Computed values

Crystal, Space group, System, expt., Theory, Theoretical band gap [eV]
ordered W0.5Mo0.5S2, "P-6m2, hexagonal", -, "W0.5Mo0.5S2 (alloy, P63/mmc): band gap 1.4 eV (photoluminescence at ambient conditions)", GW (G0W0 from LDA), 1.28
ordered AlP0.5As0.5, "R3m, rhombohedral", [11-20] axis strained uniaxially by -0.75%, -, PBE+D4, 1.32
hexagonal Sb4GeTe7, -, -, "Sb4GeTe7 (amorphous): optical gap 0.5 eV (film, optical transmission)", r²SCAN+rVV10, 0.35
GaSc2YN4, "P4/mmm, tetragonal", lattice fixed to that of YSc2InN4, -, r²SCAN0, 2.47